Computed values

PtAgF4 (space group C2/m); DFT (PBEsol) (remark: doubtful); lattice parameter b: 6.660 Å; c: 3.835 Å
Sc2V2O7 (space group C2/m, #12), ISPIN = 1; DFT (r2SCAN); lattice parameter b: 8.944 Å; c: 5.103 Å; mass density: 3.611 g/cm3; average nearest-neighbor distance ⟨d_NN⟩: 1.845 Å
C6H14N2O10 (space group P-1, #2); r²SCAN+D3(BJ); lattice parameter b: 7.797 Å; c: 8.007 Å; mass density: 1.736 g/cm3; average nearest-neighbor distance ⟨d_NN⟩: 1.068 Å; vs lab value: a = 4.731, b = 7.883, c = 8.059 Å (single crystal, 93 K, single-crystal X-ray diffraction, on the paper's own axes)
SrLi4P2 (space group Cmmm, #65); r²SCAN+D3(BJ) (remark: doubtful); lattice parameter b: 14.87 Å
C15H10O2 (space group P-1, #2); r²SCAN+D3(BJ); lattice parameter b: 9.279 Å; c: 14.73 Å; mass density: 1.482 g/cm3; average nearest-neighbor distance ⟨d_NN⟩: 1.148 Å; vs lab value: a = 3.89, b = 9.384, c = 14.852 Å (single crystal, 296 K, single-crystal X-ray diffraction, on the paper's own axes)
IrAuCu4 (space group Pmmm, #47); DFT (PBEsol) (remark: doubtful); lattice parameter b: 3.596 Å
C19H15NO6S4 (space group P-1), at 0.5 GPa; rVV10; lattice parameter b: 8.984 Å; c: 13.93 Å; mass density: 1.701 g/cm3; average nearest-neighbor distance ⟨d_NN⟩: 1.246 Å; minimum first-shell coordination distance d_min of N: 1.405 Å; distance from N to its farthest first-shell neighbor: 1.463 Å; vs lab value: C19H15NO6S4 (P-1): a = 8.796, b = 9.291, c = 13.986 Å (single crystal, 300 K, single-crystal X-ray diffraction, on the paper's own axes)
silver dicyanamide (space group Cmcm, #63), +1% [001] uniaxial strain; DFT (r2SCAN); lattice parameter b: 6.017 Å; mass density: 3.352 g/cm3; average nearest-neighbor distance ⟨d_NN⟩: 1.332 Å; minimum first-shell coordination distance d_min of Ag: 2.046 Å; distance from Ag to its farthest first-shell neighbor: 2.046 Å; average lateral strain: -0.387 %